Computed values

Mo-Mn-Fe-Ga compound MoMnFeGa in F-43m, cubic by r2SCAN+rVV10 => D(E) averaged from about 0.4 eV below to about 0.4 eV above E_F 0.373 states/eV per atom
praseodymium bismuth oxide (Pr2BiO2) in I4/mmm, tetragonal by DFT (PBEsol) => cell volume per atom 20.6 Å³ per atom
scandium aluminum gallium oxide (Sc6AlGaO2) in Fmmm, orthorhombic by BEEF-vdW => cell volume per atom 17.2 Å³ per atom
hafnium titanium carbide (Hf5TiC6) in P-3m1, trigonal, point defect V(C)⁰ (site 2 of 3), pure-element reservoirs, 36-atom supercell by r2SCAN+SOC (remark: doubtful: it includes the strain energy of another functional's geometry) => defect formation energy 0.93 eV
Rb2PdBr4Cl2 in I4/mmm, (101) surface, 17.6 Å film by r2SCAN+rVV10 => surface energy 0.18 J/m2
In2Al2P3As in P3m1, trigonal, point defect Si(Al) (next to 1 As and 3 P), substitution level 1/8 by HSE06 hybrid DFT => calculated ε(lowest unoccupied) − ε(highest occupied) 0.000 eV
MgLa2O4 in Cmce, (110) surface, 7.5 Å film by r2SCAN meta-GGA => electron affinity 1.20 eV
barium manganese tin oxide (Ba3MnSn2O9) in P-3m1, trigonal, point defect Nb(Sn), substitution level 1/4 by HSE06 hybrid DFT (remark: doubtful: the run may have ended in a false, metastable or unconverged electronic or spin state) => calculated largest eigenvalue gap in the neighborhood of the Fermi level 1.359 eV, calculated ε(lowest unoccupied) − ε(highest occupied) 0.000 eV
lutetium indium iodide (LuInI6) in C2, monoclinic by PBEsol+D3 => cell volume per atom 38.1 Å³ per atom
tantalum cobalt telluride (TaCoTe5) in Cmcm, orthorhombic, 2D sheet, 2L by HSE06 hybrid DFT => calculated band-gap energy 0.00 eV
Sc-Ti-Ru compound ScTi2Ru3 in P4/mmm, tetragonal by OFR2 => D(E) averaged from about 0.4 eV below to about 0.4 eV above E_F 0.404 states/eV per atom
dicesium uranium hexabromide in Fm-3m, cubic by PET-OMat-S (machine-learned potential) => heat of formation -1.79 eV per atom
Mo4S5Se2Te in Pm, monoclinic, 2D sheet, 2L by DFT-LDA => effective mass of electrons 0.81 m₀
μ-Ta6Ni7 by HISS => D(E) averaged from about 0.4 eV below to about 0.4 eV above E_F 0.724 states/eV per atom
Ga2TeS in C2/m, monoclinic, 2D sheet, 2L by HISS => effective mass of electrons 0.23 m₀
gallium aluminum arsenide (Ga3Al5As8) in Cm, monoclinic, point defect V(Al)⁰ (site 2 of 4), 32 atoms/cell by DFT-LDA (remark: doubtful) => net spin magnetisation per cell 0.000 μB, max. atomic spin moment m_s 0.000 μB
silver copper gallium sulfide (AgCu2GaS4) in Pmn2_1, orthorhombic, (110) face, 9.7-Å-thick slab by HSE06 hybrid DFT => work function φ 6.16 eV
Sr2Au3Ga in Pmm2, Zn substituting for Ga, 1 in 4 by PET-OMat-S (machine-learned potential) => substitutional energy 0.24 eV
Rb2SiH5F (100) surface in I4mm, tetragonal, 5.7-Å-thick slab by HSE06 hybrid DFT => VBM depth below vacuum 4.90 eV
Co-Ni-Cu compound CoNiCu4 in R-3m, rhombohedral, (11-20) face, 3.8-Å-thick slab by DFT (PBEsol) => work function φ 4.76 eV
Al-Cu compound Al2Cu in P2_1/m, monoclinic, (010) face, 7.0-Å-thick slab by HSE06 hybrid DFT => work function φ 4.13 eV
indium gallium selenide (InGa3Se4) in Cm, monoclinic, 2D sheet, 2L by HISS (remark: doubtful) => VBM depth below vacuum 6.46 eV
Al2PAs in R-3m, (11-20) surface, 3.6 Å film by r2SCAN meta-GGA => average nearest-neighbor distance 2.333 angstrom, vertical distance between the film's topmost and bottommost nuclei 2.407 angstrom, minimum interatomic distance 2.297 angstrom
Fe-Pt-Au compound FePt2Au in P4/mmm, tetragonal, (110) face, 7.8-Å-thick slab by v2-sregTM => calculated band-gap energy 0.00 eV
RaAgSF in P4/nmm, tetragonal, point defect Hg(Ag), substitution level 1/8 by r2SCAN meta-GGA => substitutional energy 1.06 eV
CoPt3 in Pm-3m, Ni substituting for Pt, 1 in 24 by r2SCAN meta-GGA => substitutional energy 0.09 eV
vacancy-ordered double perovskite Rb2PdBr6 in Fm-3m, (110) surface, 3.6 Å film by HSE06 hybrid DFT => VBM depth below vacuum 7.11 eV
L12 TiPt3, point defect Mo(Pt), substitution level 1/24 by r2SCAN meta-GGA (remark: doubtful) => D(E) averaged from about 0.4 eV below to about 0.4 eV above E_F 0.482 states/eV per atom
V-W compound V4W5 in C2/m, monoclinic, (001) face, 19.5-Å-thick slab by r2SCAN+rVV10 (remark: doubtful: it includes the strain energy of another functional's geometry) => surface energy 4.16 J/m2
SnSi6C4Ge3 in Cm, monoclinic, point defect V(Si)⁰ (site 3 of 6), 42 atoms/cell by r2SCAN meta-GGA => average outward displacement of the defect's nearest neighbors -0.377 angstrom, maximum displacement of a host atom from its unrelaxed position 0.416 angstrom
Ag-Cu compound Ag2Cu in P-3m1, trigonal, point defect Ni(Ag) (site 2 of 3), substitution level 1/24 by MACE-MPA-0 (machine-learned potential) => substitutional energy 0.68 eV
theta-TaN in P-6m2 by r2SCAN meta-GGA => cell volume per atom 10.8 Å³ per atom; vs experiment: volume = 10.78 Å³/atom (diffraction)